According to DFT-LDA, Cd incorporated on the Tl sublattice in Li$_5$TlIn in R3m (substitution level 1/4) has a length of lattice vector a of 4.559 Å, a cell parameter along the c axis of 19.72 Å, an average distance from the dopant site to its 14 nearest neighbors of 2.992 Å and a lattice volume change on a per-atom basis of -0.247 %.

According to r2SCAN meta-GGA, a (100)-cut slab of HfO$_2$ (approximately 7 Å thick) has an ionization potential of 6.07 eV.

At the DFT (PBE) level, ordered Si$_{0.5}$Ge$_{1.5}$N$_2$O in P1 shows a bulk modulus B of 91 GPa.

According to DFT-LDA, a neutral native C interstitial in 3C-SiC (54-atom cell, C-rich growth conditions) has a defect formation energy of 6.97 eV.

When GaS (3-layer polytype, R-3m) is measured, the band gap is 2.55 eV (film, room-temperature photoluminescence). According to LDA (VWN), a sheet of GaS in R-3m (2 layers) has a theoretical min. direct gap of 1.865 eV.

At the DFT-LDA level, rammelsbergite (NiAs2) in Pnnm shows a density of states within about 0.2 eV of the Fermi energy of 0.410 states/eV per atom.

At the revPBE+D3(BJ) level, a sheet of PbSnO2 in P4/nmm (1 layer) shows a theoretical min. direct gap of 2.755 eV.

According to r2SCAN meta-GGA, the (11-20) surface of Cd4ZnTe5 in R3m (4.5 Å film) has an E$_{surf}$ of 0.22 J/m^2.